DFT results

crystal; symmetry; case; functional; average volume per atom [Å^3/atom]; lab value
orthorhombic MgRu5; Pbcm, no. 57; no spin; r²SCAN; 15; -
rhombohedral manganese bromide; R3m, no. 160; -; r²SCAN+U+rVV10; 28; -
pyrite-type iron diselenide; -; -; r²SCAN; 16; FeSe2 (Pnnm): volume 16.48 Å³/atom (50 K, diffraction)
Cr2SiBi; P4/nmm; -; r²SCAN+rVV10; 17; -